NbSe2 (P-6m2): calculated and measured properties

Density: calculated: r2SCAN+D4 6.11 g/cm³ | experiment: 6.28 g/cm³ (layered hexagonal)
Band gap: calculated: r2SCAN+D4 0.00 eV | experiment: 0 eV (a metal, no gap)
Lattice constant c: calculated: rVV10 25.43 Å | experiment: 25.24 Å (4Ha); 25.19 Å (layered hexagonal); 25.45 Å (diffraction)